DFT results

PBE+D3 gives CdZn<sub>5</sub>S<sub>5</sub>Se (P3m1, No. 156) (biaxially strained by +1% in the (11-20) plane) a calculated energy band gap of 1.33 eV. GW (G₀W₀@PBEsol) gives ScTaO<sub>4</sub> (Cmmm, No. 65) a calculated energy band gap of 4.06 eV. DFT-PBEsol predicts that WMo<sub>3</sub>N<sub>4</sub> (C2/m, No. 12) (+3% [010] uniaxial strain) has a calculated energy band gap of 0.00 eV. DFT (r2SCAN) predicts that LaCeH<sub>6</sub> (R-3m, No. 166) has a calculated energy band gap of 0.00 eV. Measurements on CdTe (F-43m) find a band gap of 1.45 eV (298 K). DFT-PBE gives zinc-blende CdTe (F-43m) a calculated energy band gap of 0.56 eV. LAK predicts that cubic perovskite AgMgF<sub>3</sub> has a calculated energy band gap of 2.71 eV. DFT (r2SCAN) gives Ag<sub>3</sub>In<sub>4</sub> (I4/mmm, No. 139) (+1.5% [001] uniaxial strain) a calculated energy band gap of 0.00 eV. HSE06@PBE gives Mg<sub>3</sub>CTe (Pm-3m, No. 221) (biaxially strained by -1.2% in the (001) plane) a calculated energy band gap of 1.31 eV. DFT (LDA) predicts that KLaSn2O6 (P4/mmm) (+0.5% biaxial strain in the (110) plane) has a calculated energy band gap of 1.66 eV. As measured, unstrained Ga0.2In0.8P (alloy, F-43m) has a band gap of 1.54 eV (single crystal, 300 K, direct, absorption). HSE06@PBE predicts that In<sub>4</sub>GaP<sub>5</sub> (Imm2, No. 44) (-3.6% [001] uniaxial strain) has a calculated energy band gap of 1.35 eV. HSE06@PBE predicts that Y<sub>2</sub>Ga<sub>2</sub>AlInN<sub>6</sub> (P1, No. 1) has a calculated energy band gap of 3.54 eV. r2SCAN+D3(BJ) predicts that CaHBr (P4/nmm, No. 129) (biaxially strained by -1% in the (001) plane) has a calculated energy band gap of 4.55 eV. In the lab, CaTiO3 (Pnma) shows a band gap of 3.6 eV (approximate). r2SCAN0 gives CaTiO<sub>3</sub> (R3m, No. 160) a calculated energy band gap of 4.92 eV. DFT-PBEsol gives NaAg<sub>4</sub>Sb<sub>2</sub> (R-3m, No. 166) (+1.5% [1-100] uniaxial strain) a calculated energy band gap of 0.00 eV. DFT (LDA) predicts that an ultrathin sheet of BiSbSe<sub>3</sub> (uniaxial Δa/a<sub>0</sub> = +2%, with a the shortest lattice vector) has a calculated energy band gap of 0.57 eV. Measurements on SiC (P63mc) find a band gap of 3.03 eV (6H, 0 K, indirect). HSE06@PBE gives 6H-SiC a calculated energy band gap of 2.94 eV. WC gives WMo (C2/m, No. 12) (+1.5% [010] uniaxial strain, lateral dimensions fixed) a calculated energy band gap of 0.00 eV. DFT-PBE gives LiZrAu<sub>2</sub> (Fm-3m, No. 225) (external pressure of 2 GPa) a calculated energy band gap of 0.00 eV. DFT-PBE predicts that Pb<sub>2</sub>SO<sub>5</sub> (C2/m, No. 12) (-1% [010] uniaxial strain) has a calculated energy band gap of 3.17 eV. hybrid DFT (HSE06) gives YCd4SbO4 (P4/mmm) (at 5 GPa) a calculated energy band gap of 0.93 eV. DFT-PBEsol predicts that Si4CSn3 (Pm) (+2% uniaxial strain along [010]) has a calculated energy band gap of 0.00 eV. DFT-PBEsol predicts that MgHf2O5 (Cmcm) (on the lattice of MgTi2O5) has a calculated energy band gap of 5.13 eV. PW91 gives Mg3CdN2I2 (Cmm2) (+2.4% uniaxial strain along [010]) a calculated energy band gap of 0.94 eV. hybrid DFT (HSE06) gives an ultrathin sheet of MgZnCl<sub>4</sub> a calculated energy band gap of 6.51 eV. In experiments on NaSnP (P63mc), the band gap is 0.95 eV (powder, diffuse reflectance). hybrid DFT (HSE06) gives NaSnP (P4/nmm, No. 129) a calculated energy band gap of 0.00 eV. B3LYP gives GeSiO<sub>4</sub> (Cc, No. 9) a calculated energy band gap of 6.85 eV. DFT-PBE gives Au<sub>2</sub>AlPbO<sub>4</sub> (P-6m2, No. 187) a calculated energy band gap of 0.00 eV. DFT-PBE predicts that PtRh<sub>2</sub>Ni<sub>3</sub>Al<sub>6</sub> (Pmm2, No. 25) (biaxially strained by +1.5% in the (100) plane) has a calculated energy band gap of 0.00 eV. HSE06@PBE gives a sheet of SnO (+1.6% biaxial strain in its plane) a calculated energy band gap of 3.27 eV. Experiment gives ZrTiO4 (alloy, Pbcn) a band gap of 3.65 eV (diffuse reflectance at room temperature). DFT-PBE gives ZrTiO<sub>4</sub> (P4/nbm, No. 125) a calculated energy band gap of 2.88 eV. In experiments on InS (Pnnm), the band gap is 2.07 eV (orthorhombic, 4.2 K). GW (G₀W₀@PBE) gives orthorhombic InS (Pnnm, No. 58) a calculated energy band gap of 1.55 eV. HSE06@PBE predicts that BiSb<sub>3</sub>Sn<sub>4</sub>O<sub>14</sub> (R-3m, No. 166) has a calculated energy band gap of 3.06 eV.